Nb₂TaC₃ [I4/mmm, #139] / r²SCAN / lattice parameter a: 3.164 angstrom / c lattice constant: 13.45 angstrom
ferroelectric LiNbO3 [R3c] / PBEsol / lattice parameter a: 5.134 angstrom / c lattice constant: 13.83 angstrom / volumetric mass density: 4.667 g/cm³ / average nearest-neighbor distance: 1.917 angstrom / smallest interatomic separation: 1.884 angstrom; vs experiment: a = 5.149, c = 13.862 Å (ferroelectric rhombohedral, hexagonal setting, X-ray powder diffraction), density 4.65 g/cm³ (single crystal, 298 K)
AlB2N3 [P3m1] / PBEsol / lattice parameter a: 2.746 angstrom / c lattice constant: 6.777 angstrom / volumetric mass density: 3.401 g/cm³ / average nearest-neighbor distance: 1.592 angstrom / smallest interatomic separation: 1.520 angstrom
SnZrS₂Te₂ [P3m1, #156], point defect La_Zr, 1 in 4 / PBE+D3(BJ) / lattice parameter a: 3.929 angstrom / c lattice constant: 11.81 angstrom / mean dopant-site bond length (CN = 3): 2.726 angstrom / volumetric strain based on volume per atom: 0.677 %
GeSb₂Se₄, point defect Bi_Se (next to 3 Ge) in a sheet, 1 in 16 / PBEsol / lattice parameter a: 3.976 angstrom / z_max − z_min of the atomic positions: 10.55 angstrom / mean dopant-site bond length (CN = 3): 2.808 angstrom / change in the in-plane area per atom: 1.440 %
HfTe₂ (hafnium ditelluride), two-dimensional structure / PBEsol / lattice parameter a: 3.866 angstrom / z_max − z_min of the atomic positions: 3.571 angstrom
CrMo₃N₄ [P6̄m2, #187], point defect O_N (next to 6 Mo), 1 in 16 / PBE (remark: doubtful) / lattice parameter a: 2.818 angstrom / c lattice constant: 11.23 angstrom / mean dopant-site bond length (CN = 6): 2.225 angstrom / volumetric strain based on volume per atom: 0.488 %
GeBiInTe4 [R3m] / rev-vdW-DF2 / lattice parameter a: 4.296 angstrom / c lattice constant: 41.22 angstrom / volumetric mass density: 6.856 g/cm³ / average nearest-neighbor distance: 2.973 angstrom / mean interlayer spacing ⟨d⟩: 13.74 angstrom
FeZr₃Sc₃Te₂ [Amm2, #38] / PBE / lattice parameter a: 3.632 angstrom / unit-cell parameter b: 13.43 angstrom / c lattice constant: 7.918 angstrom / volumetric mass density: 6.186 g/cm³ / average nearest-neighbor distance: 2.822 angstrom / average bond length from Zr to its 2 closest atoms: 2.718 angstrom
ZrHfSe₄ [P3̄m1, #164], point defect S_Se (site 4 of 4), 1 in 24 / PBE+D3(BJ) / lattice parameter a: 3.720 angstrom / c lattice constant: 24.20 angstrom / mean dopant-site bond length (CN = 3): 2.539 angstrom / volumetric strain based on volume per atom: -0.418 %
Al5P3As2 [R3m], Ga substituting for Al (site 1 of 5), 1 in 15 / r²SCAN / lattice parameter a: 3.925 angstrom / c lattice constant: 48.09 angstrom / mean dopant-site bond length (CN = 4): 2.414 angstrom / volumetric strain based on volume per atom: -0.046 %
In4P3As [I-42m] / r²SCAN / lattice parameter a: 5.955 angstrom / c lattice constant: 11.91 angstrom
TiMoIr3Co3 [Pm], Ru substituting for Ir (site 1 of 3), 16.7% Ru / PBE / lattice parameter a: 5.336 angstrom / unit-cell parameter b: 4.258 angstrom / c lattice constant: 5.319 angstrom / mean dopant-site bond length (CN = 12): 2.648 angstrom / volumetric strain based on volume per atom: -0.317 %
SnGe₂SeTe₂ [P3m1, #156] / rev-vdW-DF2 / lattice parameter a: 4.216 angstrom / c lattice constant: 10.75 angstrom
SnSi₄C₅ [Cm, #8] / LDA / lattice parameter a: 10.48 angstrom / unit-cell parameter b: 3.153 angstrom / c lattice constant: 7.747 angstrom
PbSnO2 [P4mm] / rev-vdW-DF2 / lattice parameter a: 3.921 angstrom / c lattice constant: 4.938 angstrom
α-molybdenum diboride / r²SCAN / lattice parameter a: 3.024 angstrom / c lattice constant: 3.314 angstrom / volumetric mass density: 7.435 g/cm³ / average nearest-neighbor distance: 1.967 angstrom / smallest interatomic separation: 1.746 angstrom; vs experiment: a = 3.05, c = 3.113 Å (AlB2 type), density 7.78 g/cm³ (AlB2 type, X-ray density)
beta-tungsten diphosphide / PBEsol / lattice parameter a: 3.149 angstrom / unit-cell parameter b: 11.13 angstrom / c lattice constant: 4.954 angstrom; vs experiment: a = 3.168, b = 11.165, c = 4.975 Å (295 K, X-ray diffraction, on the paper's own axes)
Ba₄KSb₃O [Fmmm, #69], point defect La_Ba, 1 in 16 / PBE / lattice parameter a: 12.64 angstrom / unit-cell parameter b: 12.63 angstrom / c lattice constant: 16.50 angstrom / mean dopant–nearest-neighbour distance: 2.162 angstrom / volumetric strain based on volume per atom: -1.357 %
NbTaC₂ [P6̄, #174] / r²SCAN (remark: doubtful: the cell's symmetry or starting geometry may have kept it from a lower structure) / lattice parameter a: 5.299 angstrom / c lattice constant: 6.011 angstrom
Sc₂Ge₂Te₅ [P3̄m1, #164] / rVV10 / lattice parameter a: 4.234 angstrom / c lattice constant: 17.25 angstrom
InAs (indium arsenide) [P3m1, #156] / PBEsol / lattice parameter a: 4.296 angstrom / c lattice constant: 7.065 angstrom
HfC (hafnium carbide) [P6₃mc, #186], point defect N_C (site 2 of 2), 1 in 16 / PBE / lattice parameter a: 3.667 angstrom / c lattice constant: 10.71 angstrom / mean dopant-site bond length (CN = 4): 2.163 angstrom / volumetric strain based on volume per atom: -0.914 %
SiSSe [P3m1, #156] / PBE+D3(BJ) / lattice parameter a: 3.372 angstrom / c lattice constant: 5.877 angstrom / volumetric mass density: 3.993 g/cm³ / average nearest-neighbor distance: 2.372 angstrom / mean interlayer spacing ⟨d⟩: 5.877 angstrom; vs experiment: SiSSe (phase not stated): density 2.63 g/cm³ (orthorhombic, shock-synthesised)